crystal & space group & system & experimental value & functional & calculated band gap [eV] \\
\hline
ZrCo2Al & No. 225 & - & - & DFT (PBEsol) & 0.00 \\
2H delafossite AgAlO2 & - & - & AgAlO2 (Pna21): band gap 2.83 eV & hybrid DFT (HSE06) & 2.91 \\
4H-Ge & - & shear strain of +1.5% between the [11-20] and [1-100] directions & - & r2SCANh & 0.63 \\
Ta2WMoSe8 & P-6m2 & +1.6% uniaxial strain along [11-20] & - & HSE06+D3(BJ) & 0.00 \\